First-principles data

* CdI2-type silicon(IV) sulfide (P-3m1): rVV10 arithmetic mean of the Voigt and Reuss shear moduli 29.60 GPa, Young's modulus E in the Hill approximation 73.08 GPa, elastic constant C11 186.3 GPa, elastic constant C12 43.77 GPa, elastic constant C13 9.79 GPa
* Magnéli phase Ti9O17, biaxially strained by +2% in the (010) plane, cell otherwise fixed: PBEsol DOS within ~0.4 eV of E_F 0.536 states/eV per atom, strain energy 11.73 meV/atom, mean biaxial stress (tension positive) 8.418 GPa
* O2BrF (Cc): HSE06+D3 a 9.218 angstrom, cell length b 5.263 angstrom, unit-cell parameter c 6.493 angstrom, density 3.136 g/cm^3, mean NN distance 1.648 angstrom, conventional unit cell angle β 118.3 degrees
* Sn5In7 (Pmm2): PET-MAD-S 1.6 (machine-learned potential) (remark: doubtful: it relaxed to a cell whose proportions differ from the given one's by over 8%; without LO-TO splitting) highest optical phonon frequency at Γ 106 1/cm
* Cu5AgNi2 (C2/m), biaxially strained by +2% in the (010) plane, cell otherwise fixed: PBEsol mean NN distance 2.516 angstrom, shortest bond length from Cu to its first coordination sphere 2.490 angstrom, longest Cu bond length in the first coordination shell 2.725 angstrom
* RhCo5Mo2 (Amm2): MS-PBEl (remark: doubtful: it includes the strain energy of another functional's geometry) ΔH_f -0.04 eV per atom
* Zn3Cr (I4/mmm): r2SCAN+rVV10 DOS within ~0.2 eV of E_F 0.417 states/eV per atom, spin polarization near E_F -16.25 %, maximum atom-resolved spin moment 3.484 μ_B
* Al4CuCo2Ir (R-3m): HSE06 DOS within ~0.2 eV of E_F 0.479 states/eV per atom
* silver difluoride (Immm), biaxial ε_∥ = +3%, (010) plane: r2SCAN+D3(BJ) DOS within ~0.2 eV of E_F 0.530 states/eV per atom, Fermi-surface average of v_F 2.259 10⁵ m/s, strain energy 9.524 meV/atom, mean biaxial stress (tension positive) 3.713 GPa
* Li6Mn5SbO12 (C2/m): PBE+U a 5.546 angstrom, cell length b 9.078 angstrom, unit-cell parameter c 10.50 angstrom, conventional unit cell angle β 99.20 degrees
* VNi2Ba5O10 (I4/mmm): PBE+U a 5.484 angstrom, unit-cell parameter c 19.25 angstrom
* AgCu3 (Pm-3m), lattice fixed to that of Pt3Ag: N12-SX DOS within ~0.2 eV of E_F 0.305 states/eV per atom, Fermi-surface average of v_F 10.86 10⁵ m/s
* NbFeF6 (Fm-3m), FM ordering: LDA volume per atom 15.5 Å3/atom; vs measured: NbFeF6 (R-3): volume 14.85 Å³/atom (diffraction)
* Mo3Ti5C2N2 (C2), +6.75% [100]/[010] shear strain: PBEsol DOS within ~0.4 eV of E_F 0.630 states/eV per atom, strain energy 17.53 meV/atom, shearing stress 6.830 GPa
* zinc-blende cadmium(II) selenide, uniaxial [111] strain of +2.25%: HSE06 volume per atom 29.3 Å3/atom; vs measured: unstrained CdSe (P63mc): volume 28.05 Å³/atom (diffraction)
* Na2FeSnS4 (Fmm2), on the lattice of Ag2FeSnS4: PBEsol maximum atom-resolved spin moment 3.062 μ_B
* thallium indium selenide (I4/mcm), lattice fixed to that of TlInTe2: PBEsol (remark: doubtful) average electronic part of the relative permittivity 8.726, n_∞ (orientational average) 2.954
* V2MgB6 (P6/mmm): r2SCAN elastic constant C33 431.0 GPa, elastic constant C44 210.2 GPa, Voigt-Reuss-Hill Poisson ratio ν_VRH 0.134, speed of sound (longitudinal, polycrystalline) 11.36 km s⁻¹, aggregate shear-wave velocity V_S 7.386 km s⁻¹, elastic Debye temperature θ_D 1197 K
* Sc2S2Te (Immm): PBEsol K_0 53 GPa
* spinel-type dilithium molybdate: HSE06 computed bandgap 5.62 eV
* Cs2Hg2Br2I3Cl (Pm), -1.6% uniaxial strain along [001]: r2SCAN volume per atom 45.0 Å3/atom
* Al4GaY2Si (Amm2): SevenNet-l3i5 (machine-learned potential) (remark: doubtful: it relaxed to a cell whose proportions differ from the given one's by over 8%) volume per atom 19.1 Å3/atom
* Au5AgP (P4/mmm): OFR2 ΔH_f 0.08 eV per atom
* Sn3Rh2RuU3 (P-6): BEEF-vdW volume per atom 21.5 Å3/atom
* VSn2Se6 (P-31m): r2SCAN (remark: not the ground state; doubtful) DOS within ~0.2 eV of E_F 0.407 states/eV per atom
* PbCdTe2 (P-4m2): HSE06 computed bandgap 1.07 eV
* Ti2SiBiTe2 (P-4m2): HSE06+D3(BJ) computed bandgap 0.00 eV
* MnFrAs (P4/nmm): HSE06 computed lowest direct bandgap 0.385 eV, maximum atom-resolved spin moment 4.161 μ_B
* SnSiFe6Ge4 (P6/mmm): PBEsol ΔH_f -0.17 eV per atom
* Sn7Pd3 (Im-3m): TM (remark: doubtful) DOS within ~0.4 eV of E_F 0.521 states/eV per atom
* W2MoTa (Fm-3m): PET-MAD-S 1.6 (machine-learned potential) arithmetic mean of the Voigt and Reuss shear moduli 94.88 GPa, Young's modulus E in the Hill approximation 246.5 GPa, elastic constant C11 335.9 GPa, elastic constant C12 138.9 GPa, elastic constant C44 92.53 GPa, Voigt-Reuss-Hill Poisson ratio ν_VRH 0.299
* In2Ag2Cu4Pd (C2/m): vdW-DF-C09 (remark: doubtful: it includes the strain energy of another functional's geometry) ΔH_f -0.02 eV per atom